- UFe6Ge6 [P6/mmm]: DFT-HSE06 calculated band gap 0.0 eV
- SrMnIrAs2 [F222], -1.6% uniaxial strain along [001]: DFT-PBEsol calculated band gap 0.0 eV
- LuZnPO [R-3m]: DFT-HSE06 calculated band gap 1.8 eV
- WSnS2Se2 [P-3m1]: rev-vdW-DF2+SOC calculated band gap 0.0 eV
- BaPbGe2O6 [Fm-3m]: WC calculated band gap 0.0 eV
- ordered Mg0.5Zn0.5O [P3m1], +3% uniaxial strain along [11-20]: DFT-HSE06 calculated band gap 3.4 eV [experiment: Mg0.5Zn0.5O (alloy, P63mc): band gap = 4.5 eV (film)]
- TaVS2Se2 [R3m], on the lattice of TaMoS2Se2: PBEsol+DMFT calculated band gap 0.0 eV
- Sn2ZrPbO6 [P4mm]: WC calculated band gap 1.8 eV
- Cu2GeO3 [Cc]: r2SCAN0 calculated band gap 2.4 eV
- Zr8Nb [I4/mmm]: BEEF-vdW calculated band gap 0.0 eV
- 21R-silicon carbide: DFT-HSE06 calculated band gap 2.8 eV [experiment: band gap = 2.86 eV (21R, 4.2 K, indirect, exciton gap (exciton binding energy not added))]
- WZrS2Se2 [P3m1]: LAK calculated band gap 0.0 eV
- Pb2AlTaO6 [Fm-3m]: DFT-HSE06 calculated band gap 3.8 eV
- Sr4Zr4O11 [Amm2]: DFT-HSE06 calculated band gap 1.1 eV
- In4AlAsSb4 [R3m]: vdW-DF calculated band gap 0.0 eV
- SrPbCu4O6 [C2/m], -3% uniaxial strain along [100]: DFT-HSE06 calculated band gap 0.0 eV